{"formula": "baddeleyite-type TaNO", "xc": "PBE", "formation energy [eV/atom]": -1.93}
{"formula": "rhombohedral PbCdSeTe", "sg": "R3m", "case": "(11-20) surface plane, film 6.5 angstroms in thickness", "xc": "PBE", "theoretical smallest direct gap [eV]": 1.787}
{"formula": "Zr6C5N", "sg": "P-3m1", "case": "neutral Zr vacancy (site 3 of 3), 36-atom cell", "xc": "LAK", "density of states within about 0.4 eV of the Fermi level [states/eV per atom]": 0.296}
{"formula": "monoclinic LaAu3SiAl", "sg": "P2/m", "xc": "PBE", "volume [Å³/atom]": 20.1}
{"formula": "M'-type yttrium tantalate", "case": "(010) surface plane, film 11.1 angstroms in thickness", "xc": "PBE", "surface energy [J/m2]": 0.58}
{"formula": "tetragonal strontium cobalt nickel oxide (Sr2CoNiO5)", "sg": "P4/mmm", "xc": "SevenNet-0 (machine-learned potential)", "elastic constant C44 [GPa]": 32.88, "Poisson's ratio (Hill average)": 0.323, "longitudinal speed of sound in a polycrystal [km/s]": 5.314, "transverse speed of sound in a polycrystal [km/s]": 2.718, "elastic Debye temperature [K]": 387.8}
{"formula": "orthorhombic NbWCSi", "sg": "Pmm2", "case": "N_C defect, N doping level: 25%", "xc": "PBE", "density of states within about 0.4 eV of the Fermi level [states/eV per atom]": 0.416}
{"formula": "rhombohedral ordered Al1.5In0.5O3", "sg": "R3", "case": "neutral Al_i defect, 40-atom simulation cell", "xc": "r2SCAN", "largest shift of a host atom [Å]": 0.453}
{"formula": "trigonal ordered WSe1.5Te0.5", "sg": "P3m1", "case": "neutral Se_W defect (next to 6 Se), relative to the pure elements, supercell of 24 atoms", "xc": "PBE+D3(BJ)", "formation energy [eV]": 4.40}
{"formula": "cubic Ag-Pb compound AgPb", "sg": "Pm-3m", "case": "(110) surface plane, film 12.9 angstroms in thickness", "xc": "WC", "density of states within about 0.2 eV of the Fermi level [states/eV per atom]": 0.407}
{"formula": "orthorhombic SiCO4", "sg": "C2221", "case": "(110) surface plane, film 4.4 angstroms in thickness", "xc": "HSE06@PBE", "ionization energy [eV]": 9.98}
{"formula": "ordered GaTe0.5Se0.5", "case": "neutral Se_Ga defect (next to 1 Ga and 3 Te) in a sheet, relative to the pure elements, supercell of 64 atoms", "xc": "r2SCAN", "remark": "doubtful: it includes the strain energy of another functional's geometry", "formation energy [eV]": 2.59}
{"formula": "hexagonal calcium copper phosphide (CaCuP)", "sg": "P63/mmc", "case": "(11-20) surface plane, film 4.0 angstroms in thickness", "xc": "r2SCAN", "surface energy [J/m2]": 1.15}
{"formula": "MgO", "sg": "Fm-3m", "case": "(110) surface, 6.0 Å film", "xc": "PBE", "surface energy [J/m2]": 2.12, "experiment": "MgO (Fm-3m): mean surface energy 1.2 J/m² (approximate experimental value)"}
{"formula": "tetragonal potassium sodium aluminum telluride (KNaAl2Te4)", "sg": "I422", "xc": "PBEsol", "mean electronic relative permittivity": 7.269, "long-wavelength refractive index (mean over directions)": 2.696}
{"formula": "hexagonal CuGa2SiN4", "sg": "P-6m2", "case": "Sb_Si defect, site fraction 1/4", "xc": "PBEsol", "remark": "doubtful", "substitution energy [eV]": 3.10}
{"formula": "Pt2Se3S", "case": "sheet", "xc": "HSE06@PBE", "theoretical band gap [eV]": 2.02}
{"formula": "B2 VFe", "xc": "PBE", "density of states within about 0.2 eV of the Fermi level [states/eV per atom]": 1.255, "mean Fermi velocity [10⁵ m/s]": 2.939, "spin polarisation near the Fermi level [%]": 59.81, "largest spin moment on one atom [μB]": 1.125, "experiment": "ordered moment 0.9 μB (for Fe, ordered alloy, sublattice average, slight atomic disorder, neutron diffraction)"}
{"formula": "zinc-blende gallium nitride", "xc": "PBE", "longitudinal speed of sound in a polycrystal [km/s]": 7.211, "transverse speed of sound in a polycrystal [km/s]": 4.170, "elastic Debye temperature [K]": 605.9, "experiment": "GaN (P63mc): longitudinal speed of sound 7.8 km/s (from the single-crystal elastic constants), transverse speed of sound 4.444 km/s (single crystal, average of measured single-crystal elastic constants), Debye temperature 592 K (calorimetric, T→0 limit from published cryogenic heat capacities)"}
{"formula": "monoclinic tantalum molybdenum sulfide (TaMoS4)", "sg": "Cm", "xc": "MACE-MPA-0 (machine-learned potential)", "remark": "doubtful: it includes the strain energy of another functional's geometry", "formation energy [eV/atom]": -0.93}
{"formula": "orthorhombic rhenium molybdenum oxide (Re3MoO12)", "sg": "Cmmm", "xc": "PBEsol", "density of states within about 0.4 eV of the Fermi level [states/eV per atom]": 0.190}
{"formula": "orthorhombic Ag-Cu-Sn compound Ag2CuSn", "sg": "Pmn21", "case": "(100) surface plane, film 9.2 angstroms in thickness", "xc": "optB88-vdW", "theoretical band gap [eV]": 0.00}
{"formula": "rhombohedral Pt-Cu compound PtCu4", "sg": "R-3m", "xc": "MEAM (force field)", "shear modulus (Hill average) [GPa]": 51.74, "Young's modulus (Hill average) [GPa]": 140.7, "elastic constant C11 [GPa]": 274.2, "elastic constant C12 [GPa]": 139.1, "elastic constant C13 [GPa]": 118.5, "elastic constant C33 [GPa]": 219.0}
{"formula": "ZrGa2", "sg": "Cmmm", "case": "(010) surface, 6.5 Å film", "xc": "LDA", "density of states within about 0.2 eV of the Fermi level [states/eV per atom]": 0.382}
{"formula": "PdPt", "sg": "P4/nmm", "case": "(100) surface, 8.2 Å film", "xc": "r2SCAN", "density of states within about 0.2 eV of the Fermi level [states/eV per atom]": 1.908}
{"formula": "silicon", "case": "(001) surface plane, H-terminated 14.9 Å slab", "xc": "GLLB-SC", "theoretical smallest direct gap [eV]": 1.640, "experiment": "bulk Si (diamond, Fd-3m): smallest direct gap 3.4 eV (approximate)"}
{"formula": "hexagonal europium digermanide", "sg": "P6/mmm", "case": "(11-20) surface plane, film 8.8 angstroms in thickness", "xc": "PBE", "largest spin moment on one atom [μB]": 6.571}
{"formula": "rhombohedral BiSbSe2Te", "sg": "R3m", "xc": "PBE", "hole mass (harmonic mean over directions) [m_e]": 0.124}
{"formula": "orthorhombic strontium copper oxide (SrCu2O3)", "sg": "Pmmn", "case": "Lu_Sr defect, site fraction 1/8", "xc": "WC", "remark": "doubtful: it includes the strain energy of another functional's geometry", "substitution energy [eV]": -1.54}
{"formula": "alpha-Si3N4", "sg": "P31c", "case": "S substituting for N (site 1 of 4), 1 in 16", "xc": "PBE", "remark": "doubtful", "substitution energy [eV]": 5.43}
{"formula": "monoclinic cesium aluminum sulfide (CsAlS2)", "sg": "C2/c", "xc": "PBEsol", "volume [Å³/atom]": 30.0}
{"formula": "monoclinic ordered Sn0.5Ge0.25Si0.25", "sg": "C2/m", "case": "(110) surface plane, H-terminated 18.3 Å slab", "xc": "r2SCAN", "electron affinity [eV]": 4.16}